formula & symmetry & functional & volume [Å³/atom] & experiment \\
\hline
lawsonite (CaAl₂Si₂O₇(OH)₂·H₂O) & Cmcm & r²SCAN & 9 & volume 8.90 Å³/atom (diffraction) \\
MnP-type PtGe & - & LDA & 16 & volume 16.14 Å³/atom (diffraction) \\
defect chalcopyrite HgGa₂S₄ & - & MS2 & 23 & volume 22.21 Å³/atom (diffraction) \\
inverse Heusler Fe2CoSi & F-43m & BLYP & 11 & - \\
tetragonal CaC₂ & I4/mmm & B3LYP & 16 & CaC2 (P-1): volume 16.32 Å³/atom (diffraction) \\
zircon-type YCrO₄ & - & vdW-DF2 & 14 & volume 13.17 Å³/atom (diffraction) \\
MgCu2-type ScAl₂ & - & revPBE+D3 & 17 & - \\
trigonal MnBr₂ & P-3m1 & r2SCAN+U+rVV10 & 27 & - \\
perovskite CaSnO₃ & - & RPBE & 13 & volume 12.42 Å³/atom (diffraction) \\
zinc-blende BP & - & revTPSS & 12 & volume 11.77 Å³/atom (diffraction) \\
C15 GdFe2 & Fd-3m & r2SCAN+D4 & 17 & - \\
orthorhombic Ba₂SmInTe₅ & Cmc2₁ & r2SCAN0 & 37 & volume 35.76 Å³/atom (153 K, diffraction) \\
tetragonal HfAu₂ & I4/mmm & AM05 & 18 & - \\
orthorhombic ZnSb & Pbca & HSE06 & 25 & volume 24.41 Å³/atom (diffraction) \\
orthorhombic NaFeO₂ & Pna2₁ & PET-OMATPES (a learned potential that was trained on r2SCAN), at its own relaxed structure and not DFT's & 14 & volume 13.60 Å³/atom (diffraction) \\
rhombohedral Bi₂Se₃ & R-3m & PET-OMATPES (a learned potential that was trained on r2SCAN), at its own relaxed structure and not DFT's & 30 & volume 28.38 Å³/atom (diffraction) \\